First-principles data

Mg15Zn4O19 in R-3 / G0W0 with the Bethe-Salpeter equation (from r2SCAN) / G0W0-BSE energy of the first direct exciton: 5.83 eV / computed exciton binding energy included in the optical gap: 0.47 eV
calcite-type SrCO3 in R-3c / r2SCAN+U / total magnetic moment per atom: 0.00 μB per atom
niobium tungsten carbide Nb3WC4 in Pm-3m / r2SCAN+rVV10 / mean atomic volume: 10.9 Å^3/atom
MgAs2O6 in P42/mnm / r²SCAN / ρ_calc: 5.31 g/cm3 / cohesive energy (E_coh): 4.38 eV atom⁻¹
potassium beryllium oxide K4Be3O5 in C2/c / GW (G0W0@r2SCAN) / computed band gap: 6.22 eV
magnesium mercury rhodium telluride Mg8Hg7RhTe16 in R3m / r2SCAN+rVV10 / ρ_calc: 5.79 g/cm3 / decomposition energy (negative if stable): 76 meV per atom / cohesive energy (E_coh): 2.59 eV atom⁻¹
MnSiTe3 in C2/m / r²SCAN / lowest energy change on exchanging the positions of two dissimilar atoms: 1.30 eV
Cs2SnO3 in Cmc21 / r²SCAN / enthalpy of formation: -1.68 eV atom⁻¹
dysprosium zinc aluminum arsenide Dy4Zn3Al3As9 in P-3m1 / r²SCAN / elastic shear modulus: 37.8 GPa / E: 94.8 GPa
intermetallic MgPt9Au4 in Cmmm, without spin polarization / r²SCAN / enthalpy of formation: -0.17 eV atom⁻¹
magnesium gallium tin arsenide MgGa2SnAs4 in I-42m / r2SCAN+rVV10 / incompressibility: 64 GPa
titanium tungsten nitride TiW2N5 in Cmcm, (110) slab / r²SCAN / vacuum work function: 4.17 eV
GaTaO4 in Pbcn / HSE / computed band gap: 4.66 eV [measured: GaTaO4 (P2/c): band gap 4.61 eV (powder, diffuse reflectance)]
Cu3Ga5As2S6 in I-43m, without spin polarization / r²SCAN / enthalpy of formation: -0.64 eV atom⁻¹
intermetallic PtIn in C2/m, (201) slab / r²SCAN / surface energy σ: 1.16 J/m2
LaCl2F in I4/m / r2SCAN+rVV10 / mean atomic volume: 24.4 Å^3/atom
cesium tellurate in Pnma / PBE0 / total magnetic moment per atom: 0.00 μB per atom
sodium orthoborate in P21/c / r²SCAN / elastic shear modulus: 27 GPa / E: 70 GPa
Ru4ZnGeSi3 in Cmcm, (010) surface, slab: large / r²SCAN / E_ads of CO (r2SCAN): -0.66 eV
K2TaSe2 in P63/mmc / r2SCAN+rVV10 / mean atomic volume: 27.6 Å^3/atom
Heusler Cu2TiAl, (110) slab, sites: 1 / RPA, on RPBE's structures / adsorption energy ΔE_ads of H at the random-phase approximation (RPA) level: -0.63 eV
Th2HfTaON5 in Pc / r²SCAN / elastic shear modulus: 115 GPa / E: 293 GPa
strontium hafnium oxide SrHf2O5 in Amm2 / HSE / computed band gap: 5.30 eV
Sr2IrO3 in Immm, (112) surface / r²SCAN / surface energy σ: 0.95 J/m2